Calculated properties

HgPt (P4/mmm)
functional: BLYP
speed of sound for longitudinal waves: 2.81 km/s
transverse elastic wave velocity: 1.03 km/s
θ_Debye: 128 K
experimental value: HgPt (phase not stated): Debye temperature = 206 K (from two-phase Hg63Pt37 sample, Mössbauer recoil-free fraction)

BFe14Y2 (P4_2/mnm)
functional: PBE+D3
speed of sound for longitudinal waves: 5.54 km/s
transverse elastic wave velocity: 3.15 km/s
θ_Debye: 445 K
experimental value: Debye temperature = 429 K (298 K)

L12 Rh3Ti
functional: revPBE
speed of sound for longitudinal waves: 6.13 km/s
transverse elastic wave velocity: 3.48 km/s
θ_Debye: 469 K
experimental value: Debye temperature = 526 K (calorimetric)

alpha-calcium fluoride
functional: r2SCAN+D4
speed of sound for longitudinal waves: 6.82 km/s
transverse elastic wave velocity: 3.72 km/s
θ_Debye: 517 K
experimental value: longitudinal speed of sound = 6.696 km/s (273.1 K, Hill average of single-crystal constants), transverse speed of sound = 3.62 km/s (fluorite), Debye temperature = 514 K (single crystal, from elastic constants, low-temperature single-crystal elastic constants)